Calculated properties

Compound  Space group  Case  Functional  Remark  Result  measured
monoclinic Ba3Sc2Bi4  No. 12  +0.75% biaxial strain parallel to (100)  WC  doubtful  CBM effective mass 1.07 m0  -
tetragonal Ba2BiNbO6  No. 87  -  DD-r2SCANH  -  calculated minimum direct band gap 3.700 eV  Ba2BiNbO6 (double perovskite, R-3): smallest direct gap 3.24 eV (film, UV-vis transmission and reflection)
TaCo  Pm-3m  -  GGA-PBEsol  not the ground state  bulk modulus B_0 169 GPa  -
orthorhombic tin(II) sulfide  No. 31  -  rev-vdW-DF2  -  crystallographic density D_x 5.100 g/cc; average nearest-neighbor distance 2.894 Å; unit cell dimension a 4.102 Å; lattice parameter b 5.831 Å; unit-cell edge length c 4.105 Å; average nearest-neighbor distance at the 3-coordinate S site 2.898 Å  SnS (herzenbergite, GeS type, Pnma): density 5.197 g/cm³ (298 K, X-ray diffraction)
tetragonal Mn2Fe3Co2Ni3  No. 123  -  r2SCAN meta-GGA  -  DOS near E_F (about ±0.2 eV) 0.733 states/eV per atom; degree of spin polarisation around E_F -39.14 %; max. atomic spin moment m_s 3.134 Bohr magnetons  -
orthorhombic Ge2Se3  No. 62  -  HSE06 hybrid DFT  -  calculated minimum direct band gap 0.553 eV  -
CO2  Pa-3  +3% uniaxial strain along [110]  PBEsol+D3(BJ)  -  calculated energy band gap 6.8 eV  -
trigonal Hf3SnS7Se  No. 156  -  PET-OMat-S+D3(BJ) (machine-learned potential)  -  lowest optical phonon frequency at Γ (imaginary shown as negative) 18.05 cm-1  -
rhombohedral PbBi2S4  No. 166  -  r2SCAN+rVV10  -  hole conductivity effective mass (directional harmonic mean) 0.661 m0; polycrystalline shear modulus in the Voigt-Reuss-Hill approximation 23.25 GPa; modulus of elasticity (Hill average) 58.18 GPa; C11 94.64 GPa; C12 27.90 GPa  -
cubic Fe6In2N  No. 225  -  HSE06 hybrid DFT  -  magnetic moment per atom 1.8 Bohr magnetons per atom  -
rhombohedral ordered InP0.2As0.8  No. 166  -  r2SCAN meta-GGA  doubtful  DOS near E_F (about ±0.2 eV) 0.465 states/eV per atom  -
orthorhombic ordered In0.6Ga0.4P0.4As0.6  No. 44  -  MS2  doubtful: it includes the strain energy of another functional's geometry  ΔE_f -0.3 eV per atom  -
Rb2MoOCl5  I4mm  -  GGA-PBEsol  doubtful  CBM effective mass 1.68 m0  -
TiSe2  P63mc  -3% biaxial strain in the (0001) plane  HSE06+D3(BJ)  -  DOS near E_F (about ±0.2 eV) 0.199 states/eV per atom  -
orthorhombic ordered ZnSn0.5Ge0.5N2  No. 31  +2.25% biaxial strain parallel to (010)  GLLB-SC  -  hole conductivity effective mass (directional harmonic mean) 0.352 m0  -
hexagonal BaPb5  No. 191  -  GGA-PBEsol  -  ΔE_f -0.3 eV per atom  -